Compound	Symmetry	Case	experimental value	Functional	Remark	Result
Ag2InAlSe2S2	C2	-	-	hybrid DFT (HSE06)	-	calculated band gap Eg 1.95 eV
Ag2FeSnS4	I-4	-	-	DFT (r2SCAN)	-	B0 60 GPa
RbCaZrF7	Cmcm	-	-	DFT (r2SCAN)	-	net magnetic moment μ 0.00 μ_B/atom
Ag2ZnSiS4	Pc	-	-	hybrid DFT (HSE06)	without LO-TO splitting	ω_max(Γ) 525 cm^-1
Pr2SiO4(CN2)	P-1	-	-	DFT (r2SCAN)	-	mean atomic volume 13.7 Å3/atom
SrZn2O3	Immm	-	-	an optimally tuned hybrid with spin-orbit coupling	-	calculated band gap Eg 3.73 eV
CdPt3O6	Cmmm	-	-	hybrid DFT (HSE06)	-	calculated direct gap Eg^dir 1.21 eV
rubidium beryllium borate fluoride	R32	-	optical gap 7.75 eV (UV absorption edge)	hybrid DFT (HSE06)	-	calculated band gap Eg 8.14 eV
SmAg2Zn3	P6/mmm	(30-31) surface plane	-	DFT (r2SCAN)	-	γ_surf 1.19 J m-2
Tc2Al	I4/mmm	-	-	phonons alone in r2SCAN, at 300 K	-	300 K mean free path of conduction electrons 9.7 nm; ρph(300 K) from r2SCAN with any SOC correction 14.26 uOhm cm
MgVO3	Cmcm	gap: G0W0, wavelength: 193, period: 100, width: 30, height: 150	-	r2SCAN+U with the gap of VASP's G0W0 from r2SCAN, with independent particles	-	refractive index n of the film at 193 nm 2.49; film extinction coefficient at 193 nm 0.58
strontium metasilicate	P-1	-	-	a fit to the RPA's screening (on r2SCAN's bands)	-	inverse screening length μ 1.40 Å⁻¹
Ni2V4O9	Cc	double counting: fixed, kelvin: 600, wavelength: 633	-	r2SCAN+DMFT at 600 K with a fixed double counting and with a U on the anions	as a metal, which may be false	633 nm optical reflectivity within DMFT 12 %
pyrite-type CdSe2	Pa-3	-	-	Boltzmann equation in r2SCAN+rVV10	-	proportion of κL due to wave-like phonon tunnelling at 300 K (Boltzmann equation, r2SCAN) 13.01 %; ratio of largest to smallest principal lattice thermal conductivity at 300 K from the phonon Boltzmann equation at the r²SCAN level 1.00; lattice contribution to the thermal conductivity along the least conducting axis at 300 K, calculated by solving the BTE with the r²SCAN functional 1.71 W m⁻¹ K⁻¹; r2SCAN Boltzmann-equation mean phonon linewidth relative to frequency at 300 K 4.30 %; orientation-averaged phonon thermal conductivity at 300 K from r²SCAN Boltzmann transport calculations 1.71 W m⁻¹ K⁻¹
YTaB4	P6/mmm	-	-	DFT (r2SCAN)	-	ΔHf -0.79 eV atom⁻¹
Hf3AlO	Cmcm	-	-	DFT (PBEsol)	-	ΔHf -1.25 eV atom⁻¹
TiNb3S6	P6_322	(0001) surface plane	-	DFT (r2SCAN)	-	γ_surf 0.98 J m-2
AgIn2AsTe2	Cc	temperature: 300	-	Boltzmann equation in r2SCAN+rVV10	-	orientation-averaged phonon thermal conductivity at 300 K from r²SCAN Boltzmann transport calculations 1.92 W m⁻¹ K⁻¹; minimum over directions of the lattice thermal conductivity (LTC) at 300 K using r²SCAN with a dispersion correction 1.61 W m⁻¹ K⁻¹; lattice thermal conductivity anisotropy κ_max/κ_min at 300 K (dispersion-corrected r2SCAN) 1.34; mean relative phonon linewidth at 300 K (dispersion-corrected r2SCAN) 3.2 %; proportion of κL due to wave-like phonon tunnelling at 300 K (Boltzmann equation, r2SCAN) 5.10 %
InGa2AlO6	C2/c	-	-	DFT (r2SCAN)	-	clamped-ion permittivity ε∞ computed with the r2SCAN functional 3.65
KSn	I4_1/acd	temperature: 600, doping: 19	-	r2SCAN's bands with HSE06's correction to the gap (with spin-orbit coupling)	-	calculated CBM − VBM energy difference with spin-orbit interaction (negative for overlap) 1.19 eV
Mg5(PO4)3F	P6_3/m	-	-	DFT (r2SCAN)	-	B0 114 GPa
TiCoGe	P-62m	-	-	DFT (r2SCAN)	-	theoretical density 7.27 g/cm3; energy relative to competing phases -16 meV/atom; cohesive energy 5.00 eV atom⁻¹; DOS at EF 0.29 per eV per atom
Ni3In7	Im-3m	-	-	DFT (r2SCAN)	-	Λ at κ_cum/κL = 0.5 (r2SCAN phonon BTE, 300 K) 31.1 nm; proportion of heat-carrying phonon scattering due to four-phonon interactions in an r2SCAN BTE calculation at 300 K 9.5 %
FeSiB	Cmcm	-	-	r2SCAN, at 300 K with vibrations	-	phonon-corrected volume V at 300 K from the r2SCAN meta-GGA 10.11 Å3/atom
HgZnSeS	R3m	-	-	strained cells' levels (r2SCAN, without spin-orbit coupling)	-	hole deformation potential 2.7 eV
Gd2W4O15	P21/c	-	-	DFT (r2SCAN)	-	theoretical density 6.24 g/cm3; energy relative to competing phases 24 meV/atom; cohesive energy 6.64 eV atom⁻¹
CdAl4Sb4S	R3m	-	-	DFT (r2SCAN)	-	κ_lat along the a axis at 300 K from the phonon Boltzmann equation in r2SCAN 14.77 W m⁻¹ K⁻¹; b-axis κl at T = 300 K obtained by solving the BTE with the r²SCAN functional 14.77 W m⁻¹ K⁻¹; lattice contribution to the c-axis thermal conductivity at 300 K from Boltzmann transport theory at the r2SCAN level 7.54 W m⁻¹ K⁻¹; Λ at κ_cum/κL = 0.5 (r2SCAN phonon BTE, 300 K) 87.9 nm; direction-averaged phonon thermal conductivity of the isotopically pure crystal at 300 K from the Boltzmann transport equation with r2SCAN 12.65 W m⁻¹ K⁻¹; proportion of heat-carrying phonon scattering due to four-phonon interactions in an r2SCAN BTE calculation at 300 K 20.7 %
Er3Tl4	R-3	-	-	DFT (r2SCAN)	-	theoretical density 12.02 g/cm3; energy relative to competing phases 8 meV/atom; DOS at EF 0.62 per eV per atom
TlBi2Te	P4/mmm	-	-	r2SCAN+rVV10	-	calculated band gap Eg 0.00 eV
Na10SrSn12	I-43m	-	-	r2SCAN+rVV10	-	proportion of heat-carrying phonon scattering due to four-phonon interactions in an r2SCAN BTE calculation at 300 K 15.1 %
Ba2AmHfO6	P4/mmm	-	-	DFT (r2SCAN)	-	ΔHf -3.33 eV atom⁻¹
Zr5AlSn2	I4/mcm	-	-	DFT (PBEsol)	-	shear modulus G 56 GPa; Young modulus 144 GPa